| formula | symmetry | case | method | remark | heat of formation [eV/atom] | experiment |
|---|---|---|---|---|---|---|
| GaAl2Te2S2 | Pm | - | PET-OMat-S (machine-learned potential) | - | -0.49 | - |
| CoMnSi | Pnma | - | PET-OMat-S (machine-learned potential) | - | -0.47 | - |
| tantalum phosphide (TaP) | I41md | - | DFT-r2SCAN | doubtful: it includes the strain energy of another functional's geometry | -1.01 | - |
| LiBiI4 | Imma | - | DFT-PBE | - | -0.85 | - |
| mercury(I) sulfate (Hg2SO4) | P2/c | - | DFT-r2SCAN | doubtful: it includes the strain energy of another functional's geometry | -1.04 | formation enthalpy = -741.99 kJ/mol (298 K) |
| AlNi | C2/m | - | DFT-PBEsol | - | -0.59 | AlNi (β′, Pm-3m): formation enthalpy = -118 kJ/mol (298 K) |
| Ni3Fe6RuIr2 | Cmmm | - | DFT-r2SCAN | doubtful: it includes the strain energy of another functional's geometry | 0.01 | - |
| wurtzite indium(III) arsenide | P63mc | - | WC | doubtful: it includes the strain energy of another functional's geometry | -0.19 | InAs (F-43m): formation enthalpy = -59.99 kJ/mol (298 K, tin solution calorimetry) |
| Sr2CN2Cl2 | C2/m | - | revPBE | - | -1.69 | - |
| MnCrTe2 | R3m | - | DFT (LDA) | doubtful: it includes the strain energy of another functional's geometry | 0.56 | - |
| NbTaY2O8 | C2 | - | DFT-PBE | - | -3.22 | - |
| PbSnSeTe | P4/nmm | - | DFT-r2SCAN | - | -0.46 | - |
| MoHfCN | P3m1 | - | DFT-PBE | doubtful: it includes the strain energy of another functional's geometry | -0.62 | - |
| antimony(III) telluride (Sb2Te3) | Pnma | free-standing 2D crystal, 1-layer slab | PBE+D3 | - | 0.01 | - |
| TaLi2SbO6 | R-3 | - | PW91 | doubtful: it includes the strain energy of another functional's geometry | -2.27 | - |
| Al4NiCoRu2 | Cmmm | - | DFT-PBEsol | - | -0.66 | - |